First-principles data

crystal & space group & case & experiment & method & remark & result \\
\hline
ThSbSe & P4/nmm & - & - & r2SCAN+rVV10, from the optical spectrum & - & free-carrier plasma energy 4.57 eV \\
Li$_2$MgPt$_4$Zn & P4/mmm & - & - & r²SCAN & - & ρ(300 K) 4.0 μΩ cm \\
tetragonal zircon BiVO4 & I41/amd & - & - & r²SCAN & - & high-frequency dielectric constant 5.34; wavenumber of the softest optical phonon 65 cm-1; maximum zone-center phonon frequency with LO-TO splitting 928 cm-1 \\
K$_7$O$_2$Br$_3$ & I4/mmm & - & - & vdW-DF-cx & - & magnetic moment per atom 0.00 μB per atom \\
BaSiN$_2$ & Cmce & - & - & r²SCAN & - & electron effective mass for density of states calculations 2.48 m₀; m*$_e$ along the lightest axis 0.80 m₀; maximum directional electron effective mass 1.14 m₀; energy separation to the next conduction band at the CBM 0.36 eV; hole density-of-states effective mass 1.27 m₀; lowest hole effective mass in any crystal direction 0.67 m₀ \\
Th$_2$SnC$_6$ & P$\bar{3}$m1 & - & - & r²SCAN & - & formation energy from the elements -0.13 eV atom⁻¹ \\
cubic cesium lead trifluoride & - & - & - & r2SCAN+rVV10 & - & magnetic moment per atom 0.00 μB per atom \\
cuprous selenide & P4$_3$2$_1$2 & - & Cu2Se (P21/c): formation enthalpy -59.31 kJ/mol (powder, 298.15 K, calorimetry) & r2SCAN+rVV10 & - & formation energy from the elements -0.05 eV atom⁻¹ \\
SrIrAs & P213 & - & - & r2SCAN+rVV10 & - & density ρ 8.52 g/cm3; cohesive energy E$_c$ 5.08 eV atom⁻¹; density of states at the Fermi level 0.207 per eV per atom \\
BaZn$_4$As$_2$ & Cmmm & - & - & r2SCAN+rVV10, for the best-conducting or the mean polarisation & above a zero of ε1 at 1.39 eV that is too damped to count & energy of the lowest-lying plasmon mode for the most conducting or the mean polarization 12.48 eV \\
NaAg$_3$O$_2$ & Ibam & - & - & r²SCAN & - & electron effective mass for density of states calculations 1.104 m₀; m*$_e$ along the lightest axis 0.844 m₀; maximum directional electron effective mass 1.276 m₀; energy separation to the next conduction band at the CBM 1.14 eV; hole density-of-states effective mass 1.387 m₀; lowest hole effective mass in any crystal direction 0.747 m₀ \\
BaPt3Be2 & P6/mmm & - & - & r²SCAN & - & atomic volume 16.3 Å3/atom \\
Zr$_5$Ir$_3$N & P6$_3$/mcm & - & - & DFT-LDA & - & TDDFT reflectance at 58.4 nm 12.2 %; TDDFT reflectance at 30.4 nm 4.0 %; inverse absorption coefficient α⁻¹ at 58.4 nm from time-dependent density functional theory 9.3 nm; inverse absorption coefficient α⁻¹ at 30.4 nm from time-dependent density functional theory 9.4 nm \\
HgPd$_2$Se$_3$ & P$\bar{3}$m1 & - & - & r²SCAN & - & formation energy from the elements -0.37 eV atom⁻¹ \\
LiNbPtCd & F-43m & - & - & GGA-PBE & - & density ρ 10.40 g/cm3; formation energy ΔE$_{cp}$ relative to the most competing phases 128 meV atom⁻¹; cohesive energy E$_c$ 4.05 eV atom⁻¹ \\
InTaOBr4 & C2 & - & - & r2SCAN+rVV10 with independent particles and HSE06's gap, at long wavelengths & - & zero-frequency birefringence at the independent-particle level 0.330; long-wavelength refractive index (IPA) 2.44 \\
manganese bismuth & P6$_3$/mmc & - & density 8.8 g/cm³ (hexagonal) & GGA-PBE & - & density ρ 9.46 g/cm3; formation energy ΔE$_{cp}$ relative to the most competing phases 234 meV atom⁻¹; cohesive energy E$_c$ 2.99 eV atom⁻¹; density of states at the Fermi level 0.47 per eV per atom \\
Sr$_2$Au$_3$Ge$_5$ & Ibam & - & - & GGA-PBE & - & magnetic moment per atom 0.00 μB per atom \\
AsTeI & P3m1 & - & - & r²SCAN & - & maximum eigenvalue of the hole effective-mass tensor 0.77 m₀; energy separation to the next band at the valence band maximum 0.74 eV; minimum interband spacing to the next-higher band over near-edge electron states 0.26 eV; smallest separation ΔE$_{min}$ to the next band for near-edge hole states 0.61 eV; mean in-plane m$_e$* (r²SCAN) 0.49 m₀ \\
Li8Hg & P-31m & - & - & r²SCAN & - & atomic volume 18.8 Å3/atom \\
L10 PdZn & - & - & - & r2SCAN+rVV10 & - & spin polarization of the current (negative for minority spin) 0.0 %; v$_F$ (rms) 12.06 10⁵ m/s; ω$_p$,min over all directions 6.42 eV; product of bulk resistivity and electron mean free path 10.9 10⁻¹⁶ Ω m²; ρλ along the best axis 7.2 10⁻¹⁶ Ω m²; resistivity times electron mean free path along the axis where the product is largest 14.5 10⁻¹⁶ Ω m² \\
As2P2S4 & C2/c & - & - & r2SCAN with independent particles and HSE06's gap, where absorption reaches 1 per μm & by direct transitions alone, 0.17 eV above the indirect gap & optical absorption edge taken at α = 1 μm⁻¹ 2.97 eV \\
sodium auride & R$\bar{3}$m & - & - & r²SCAN & - & density ρ 8.57 g/cm3; cohesive energy E$_c$ 2.60 eV atom⁻¹; density of states at the Fermi level 0.272 per eV per atom \\
Rb2AgCuI4 & I-42m & - & - & r²SCAN & - & magnetic moment per atom 0.00 μB per atom \\
PbInBSe$_4$ & I$\bar{4}$ & - & - & r2SCAN+rVV10 & - & magnetic moment per atom 0.00 μB per atom \\
LuIr$_2$Ge$_2$ & I4/mmm & - & - & r²SCAN & - & solar-weighted absorptance of a planar surface 48 %; −ε$_1$/ε$_2$ at 633 nm 0.00; R at 633 nm 50 %; daylight transmittance at a film thickness of 10 nm 32 %; polarization-dependent reflectance difference (633 nm) 7 points; middle principal plasma frequency normalised by the highest 0.67 \\
tin(II) chloride fluoride & Pnma & - & - & HSE & - & theoretical energy band gap 4.22 eV \\
LiGdCl$_4$ & I4$_1$/a & - & - & r2SCAN+rVV10 & - & formation energy from the elements -2.49 eV atom⁻¹ \\
CuBSeS & Cc & carriers: holes & - & a model fitted to full electron-phonon transport (PBEsol, on bands fitted to HSE06's, with spin-orbit coupling) & - & p-type PF_max (averaged over directions, model fitted to full electron-phonon matrix elements) 34 μW/(cm K²) \\
Y$_2$HfO$_5$ & Cmcm & - & - & HSE & - & atomic volume 15.4 Å3/atom \\
LiNiSn$_2$ & P$\bar{3}$m1 & - & - & r²SCAN & - & atomic volume 20.1 Å3/atom \\
MgScO(BO$_3$) & P2$_1$/m & - & - & r²SCAN & - & theoretical E$_g$ (direct) 4.22 eV \\